First-principles data

Q: What does LDA give for HgBrI [P-4m2] (remark: doubtful: it relaxed to a cell whose proportions differ from the given one's by over 8%)?
A: The GH is 4.62 GPa, the E_VRH is 13.10 GPa, the second-order elastic constant C11 is 43.49 GPa, the second-order elastic constant C12 is 20.20 GPa, the second-order elastic constant C13 is 26.28 GPa and the second-order elastic constant C33 is 24.77 GPa.

Q: What does PBEsol give for ThLa [Pm-3m] (in the unit cell of ThDy) (remark: without LO-TO splitting)?
A: The top zone-centre optical mode is 84 cm^-1.

Task: estimate the PBE+D3 result for ordered Ge0.25Si0.75O2 [P312].
Answer: calculated E_gap 4.68 eV

Experiment gives TiAl3 (I4/mmm) a bulk modulus of 97 GPa (ultrasonic pulse echo).
Q: What does r²SCAN give for L12 titanium trialuminide?
A: The incompressibility is 116 GPa.

Q: What does SevenNet-0 (machine-learned potential) give for PtPdSi2 [Pmc21]?
A: The volume is 15.3 Å³/atom.

Q: What does CHGNet 0.3.0 (machine-learned potential) give for CoNi2Al3 [P4/mmm] (under biaxial strain of +1% in the (001) plane)?
A: The energy relative to the unstrained structure is 0.946 meV/atom and the average in-plane stress (tensile positive) is 1.201 GPa.

Task: estimate the PET-MAD-S 1.6 (machine-learned potential) result for Ge3C [P3m1].
Answer: volume 17.0 Å³/atom

Task: estimate the HSE06@PBE result for Li2ClF [P4/mmm] (+1.5% uniaxial deformation along [100]).
Answer: calculated E_gap 7.88 eV